First-principles data

r²SCAN+rVV10 predicts that triclinic Ag2PbAuCl6 [P-1] has a computed bandgap energy of 0.63 eV.
r2SCAN predicts that orthorhombic Mg4RhPd2 [Cmmm] has a computed bandgap energy of 0.00 eV.
HSE06 predicts that triclinic Ba2PbAmO6 [P-1] has a computed bandgap energy of 1.96 eV.
HSE06 gives triclinic C12H13NO5 [P-1] a computed bandgap energy of 3.58 eV.
r²SCAN+rVV10 gives HoInSnCl6 [P312] (remark: 4f levels left out) a computed bandgap energy of 3.53 eV.
HSE06 predicts that monoclinic SrMo2O4(PO4)2 [P21/c] has a computed bandgap energy of 4.19 eV.
HSE06 gives trigonal CrSeS [P-3m1] a computed bandgap energy of 0.58 eV.
r²SCAN+U predicts that monoclinic Ag2MnF5 [C2/c] has a computed bandgap energy of 1.88 eV.
HSE06 predicts that monoclinic Co3Sb(PO4)4 [Pm] has a computed bandgap energy of 1.93 eV.
HSE06 gives MnInAlF6 [P312] a computed bandgap energy of 4.84 eV.
HSE06 predicts that tetragonal BaMg2N2 [I4/mmm] has a computed bandgap energy of 2.43 eV.
r2SCAN predicts that orthorhombic Li4Gd3Si4 [Immm] has a computed bandgap energy of 0.00 eV.
HSE06 gives monoclinic PoSeS [P21/m] a computed bandgap energy of 0.95 eV.
In experiments on CaSnN2 (R-3m), the band gap is 2.3 eV (UV-vis diffuse reflectance). HSE06 gives tetragonal CaSnN2 [I-42d] a computed bandgap energy of 2.31 eV.
HSE06 gives orthorhombic NaCdAlF6 [Pnma] a computed bandgap energy of 7.12 eV.
HSE06 gives monoclinic NaI2 [C2/c] a computed bandgap energy of 0.00 eV.